DFT results

crystal & space group & case & experiment & theory & result \\
\hline
SnCd$_{5}$Se$_{3}$TeS$_{2}$ & Cm, #8 & - & - & DFT-r2SCAN & cell length a 13.43 Å; lattice parameter b 4.076 Å; unit cell dimension c 11.44 Å; mass per unit volume 6.501 g/cm³; mean nearest-neighbour distance 2.790 Å; ∠(a, c) of the conventional cell 115.2 degrees \\
Cu$_{3}$Pd$_{3}$In$_{2}$SnSb & Pm, #6 & +0.5% biaxial strain parallel to (001) & - & DFT-r2SCAN & cell length a 5.443 Å; lattice parameter b 4.395 Å; unit cell dimension c 7.532 Å; mass per unit volume 9.031 g/cm³; mean nearest-neighbour distance 2.612 Å; distance from antimony to the closest atom in its first coordination shell 2.471 Å \\
C$_{10}$H$_{2}$Cl$_{2}$O$_{2}$S$_{2}$ & P2$_{1}$/c, #14 & P = 8 GPa & C10H2Cl2O2S2 (P21/c): a = 3.851, b = 19.822, c = 13.742 Å (single crystal, 100 K, single-crystal X-ray diffraction, on the paper's own axes) & r2SCAN+D3(BJ) & cell length a 3.349 Å; lattice parameter b 18.56 Å; unit cell dimension c 12.62 Å; mass per unit volume 2.466 g/cm³; mean nearest-neighbour distance 1.345 Å; distance from hydrogen to the closest atom in its first coordination shell 1.070 Å \\
HfNiSi$_{3}$ & Cmmm, #65 & - & - & DFT-r2SCAN & cell length a 3.877 Å; lattice parameter b 20.13 Å; unit cell dimension c 3.765 Å; mass per unit volume 7.267 g/cm³; mean nearest-neighbour distance 2.315 Å \\
Zr$_{2}$CuAsP & P3m1, #156 & P = 2.5 GPa & - & DFT-r2SCAN & cell length a 3.830 Å; unit cell dimension c 13.37 Å; mass per unit volume 6.881 g/cm³; mean nearest-neighbour distance 2.482 Å; distance from copper to the closest atom in its first coordination shell 2.212 Å; longest Cu–X distance (X = first-shell neighbor) 2.217 Å \\
LaPtPb$_{2}$Si & I4mm, #107 & +2.4% uniaxial deformation along [110] & - & DFT-r2SCAN & cell length a 4.831 Å; unit cell dimension c 10.69 Å; mass per unit volume 10.34 g/cm³; mean nearest-neighbour distance 2.721 Å; distance from lead to the closest atom in its first coordination shell 2.792 Å; longest Pb–X distance (X = first-shell neighbor) 2.937 Å \\
Ni$_{5}$Si & P$\bar{6}$2m, #189 & +1.5% uniaxial deformation along [11$\bar{2}$0] & - & DFT-r2SCAN & cell length a 4.239 Å; unit cell dimension c 3.987 Å; mass per unit volume 8.517 g/cm³; mean nearest-neighbour distance 2.428 Å; distance from silicon to the closest atom in its first coordination shell 2.427 Å; longest Si–X distance (X = first-shell neighbor) 2.478 Å \\
Co$_{5}$Ge & P$\bar{3}$m1, #164 & P = 10 GPa & - & DFT-r2SCAN & cell length a 3.935 Å; unit cell dimension c 4.838 Å; mass per unit volume 9.403 g/cm³; mean nearest-neighbour distance 2.387 Å; distance from germanium to the closest atom in its first coordination shell 2.404 Å; longest Ge–X distance (X = first-shell neighbor) 2.419 Å \\
Ga$_{3}$Se$_{2}$S & P3m1, #156 & P = 4 GPa & - & HSE06+D3 & cell length a 3.631 Å; unit cell dimension c 22.59 Å; mass per unit volume 5.141 g/cm³; mean nearest-neighbour distance 2.382 Å; distance from sulfur to the closest atom in its first coordination shell 2.330 Å; longest S–X distance (X = first-shell neighbor) 2.330 Å \\
MgPd$_{5}$AlGa & I4mm, #107 & - & - & DFT-r2SCAN & cell length a 4.093 Å; unit cell dimension c 14.12 Å; mass per unit volume 9.169 g/cm³; mean nearest-neighbour distance 2.631 Å \\
Mg4Sn3 & Immm & - & - & DFT-r2SCAN & cell length a 3.271 Å; lattice parameter b 4.333 Å; unit cell dimension c 23.00 Å; mass per unit volume 4.619 g/cm³; mean nearest-neighbour distance 3.125 Å; distance from magnesium to the closest atom in its first coordination shell 3.079 Å \\
8H-carborundum & - & -2.4% biaxial strain parallel to (11$\bar{2}$0) & unstrained SiC (6H, P63mc): density = 3.22 g/cm³ (ceramic, hot pressed, 92% 6H with minor other polytypes, minimal porosity); unstrained SiC (8H, P63mc): a = 3.079, c = 20.147 Å & DFT-HSE06 & cell length a 3.024 Å; unit cell dimension c 19.61 Å; mass per unit volume 3.373 g/cm³; mean nearest-neighbour distance 1.849 Å; distance from carbon to the closest atom in its first coordination shell 1.848 Å; longest C–X distance (X = first-shell neighbor) 1.868 Å \\